Within DFT (r2SCAN), tetragonal Ba₄GeP [#141] is found to have a cell volume per atom of 40 Å^3/atom.
monoclinic Li₄CuTaO₆ [#5] was studied in DFT (r2SCAN), where its cell volume per atom equals 9 Å^3/atom.
Within DFT (r2SCAN), tetragonal Zr₄MnCu [#124] is found to have a cell volume per atom of 19 Å^3/atom.
Within DFT (r2SCAN), tetragonal SrCu₂ [#141] is found to have a cell volume per atom of 22 Å^3/atom.
Within DFT (r2SCAN), La2Rh4Sn3Bi [P-4m2] is found to have a cell volume per atom of 22 Å^3/atom.
Within DFT (r2SCAN), rhombohedral Sc₂Cd₂C [#166] is found to have a cell volume per atom of 19 Å^3/atom.
Within DFT (r2SCAN), ZrRhAu [P63/mmc] is found to have a cell volume per atom of 17 Å^3/atom.
Within r2SCAN+rVV10, monoclinic In₂CrZr₂Se₆ [#12] is found to have a cell volume per atom of 26 Å^3/atom.
In the lab, Sr5V3O12Cl (P63/m) shows a volume of 15.70 Å³/atom (diffraction). Within DFT (r2SCAN), hexagonal Sr₅V₃O₁₂Cl [#176] is found to have a cell volume per atom of 16 Å^3/atom.
Within r2SCAN+rVV10, orthorhombic Cs₅ScO₄ [#59] is found to have a cell volume per atom of 27 Å^3/atom.
tetragonal InSn₂Bi [#139] was studied in r2SCAN+rVV10, where its cell volume per atom equals 29 Å^3/atom.
Within DFT (r2SCAN), trigonal Li₂TiN₂ [#164] is found to have a cell volume per atom of 9 Å^3/atom.
Within DFT (r2SCAN), hexagonal ScZnIn [#194] is found to have a cell volume per atom of 20 Å^3/atom.
Within DFT (r2SCAN), rhombohedral LaYMg₂Ag₄ [#166] is found to have a cell volume per atom of 23 Å^3/atom.
monoclinic Li₂ScBr₅ [#8] was studied in r2SCAN+rVV10, where its cell volume per atom equals 33 Å^3/atom.
La3InGe [Fmmm] was studied in DFT (r2SCAN), where its cell volume per atom equals 30 Å^3/atom.
Ti11Pt4Zn9 [Cmmm] was studied in DFT (r2SCAN), where its cell volume per atom equals 16 Å^3/atom.
tetragonal Zr₂Pt₉In [#123] was studied in DFT (r2SCAN), where its cell volume per atom equals 16 Å^3/atom.
Within r2SCAN+rVV10, SnSeS [P63mc] is found to have a cell volume per atom of 25 Å^3/atom.
monoclinic C₁₆H₁₂O₃ [#4] was studied in r2SCAN+rVV10, where its cell volume per atom equals 9 Å^3/atom.
Within DFT (r2SCAN), orthorhombic Y₂Cu₃Si [#25] is found to have a cell volume per atom of 18 Å^3/atom.
ZrB12H12 [C2/c] was studied in DFT (r2SCAN), where its cell volume per atom equals 10 Å^3/atom.
Within DFT (r2SCAN), tetragonal SrPd₂Al₂ [#139] is found to have a cell volume per atom of 20 Å^3/atom.
BiZnIn2O6 [R3] was studied in DFT (r2SCAN), where its cell volume per atom equals 13 Å^3/atom.